{"formula": "defect stannite HgIn2Te4", "lab value": "HgIn2Te4 (I-4): volume = 33.81 Å³/atom (diffraction)", "xc": "PBE+D3", "mean atomic volume [Å³ per atom]": 34}
{"formula": "tetragonal PdSe (palladium monoselenide)", "sg": "P4_2/mbc, tetragonal", "lab value": "a = 11.565, c = 6.998 Å (153 K, diffraction)", "xc": "RPBE", "lattice parameter along the a axis [angstrom]": 11.880, "unit cell dimension c [angstrom]": 7.191}